At the HSE06 level, trigonal Ni2SnBr6 (#163) shows a calculated least direct gap of 2.58 eV.
According to HSE06, alpha-Bi2O2(SeO3) (Aem2) has a calculated least direct gap of 4.06 eV.
At the r²SCAN+rVV10 level, orthorhombic RuTeS (#31) shows a calculated least direct gap of 1.05 eV.
At the HSE06 level, tetragonal YAgSe2 (#113) shows a calculated least direct gap of 1.83 eV and a calculated band gap with spin-orbit coupling of 1.82 eV.
According to HSE06, monoclinic Ba3Sc2N4 (#15) has a calculated least direct gap of 2.57 eV and a calculated band gap with spin-orbit coupling of 2.48 eV.
According to HSE06, LiTlI4 (I-4) has a calculated least direct gap of 2.14 eV.
According to HSE06, orthorhombic ZnBe2S3 (#36) has a calculated least direct gap of 4.91 eV.
According to HSE06, tetragonal RbTaTeO6 (#91) has a calculated least direct gap of 3.94 eV, a density of 6.00 g/cm³ and an energy above competing phases of -93 meV/atom.
According to HSE06, tetragonal Ba2CeO4 (#139) has a calculated least direct gap of 4.45 eV and a calculated band gap with spin-orbit coupling of 4.12 eV.
At the HSE06 level, CsKSn2O3 (R-3m) shows a calculated least direct gap of 1.63 eV, a calculated band gap with spin-orbit coupling of 1.53 eV, a density of 4.51 g/cm³ and an energy above competing phases of 41 meV/atom.
At the HSE06 level, BiSe2 (C2/m) shows a calculated least direct gap of 1.30 eV.
According to HSE06, tetragonal CaMoO4 (#141) has a calculated least direct gap of 5.28 eV. Measurements on CaMoO4 (I41/a) find a band gap of 3.87 eV (powder, optical band gap).